| Formula | Space group | Case | Functional | Remark | Result | experimental value |
|---|---|---|---|---|---|---|
| perovskite Ti3AlN | - | +3% uniaxial deformation along [110], cell otherwise fixed | DFT-LDA | - | uniaxial stress, positive in tension 6.396 GPa | - |
| Co3PdGeSi3 | R3 | under uniaxial strain of -2.4% in the [0001] direction | MACE-MPA-0 (machine-learned potential) | - | energy relative to the unstrained cell 5.580 meV/atom; uniaxial stress, positive in tension -6.340 GPa | - |
| Ag2In | P63/mmc | - | PET-OMat-S (machine-learned potential) | - | volume 20 Å³ per atom | - |
| NaAlPb | P4/nmm | - | SevenNet-l3i5 (machine-learned potential) | - | volume 27 Å³ per atom | - |
| Ge5SiN8 | R-3m | - | DFT-LDA | - | volume 9 Å³ per atom | - |
| MgZnGe2O6 | R3 | - | HSE | - | theoretical band gap 4.9 eV | - |
| SiO2 (silicon dioxide) | Fddd | under biaxial strain of +0.5% in the (001) plane | GGA-PBEsol | - | longest distance from Si to its first shell of neighbours 1.627 Å; strain normal to the (001) plane -0.589 % | - |
| Ge2Ga2Te5 | P-3m1 | - | rev-vdW-DF2 | - | density 6.271 g/cm³; mean distance to the nearest neighbour 2.841 Å; lattice constant a 4.121 Å; lattice constant c 16.61 Å; mean distance from the Ga site to its 6 nearest neighbours 2.919 Å | - |
| Si | Cmcm | - | rev-vdW-DF2 | - | volume 16 Å³ per atom | Si (Fd-3m): volume = 20.02 Å³/atom (298 K, diffraction) |
| Ga6As | R-3m | - | GGA-PBE | - | energy of formation 0.0 eV per atom | - |
| Mg2Sn2HfO8 | C2/m | - | TPSS | doubtful: it includes the strain energy of another functional's geometry | energy of formation -2.4 eV per atom | - |
| Mn3Ag2Zn5 | P4/mmm | - | MACE-MPA-0 (machine-learned potential) | - | bulk modulus 91 GPa | - |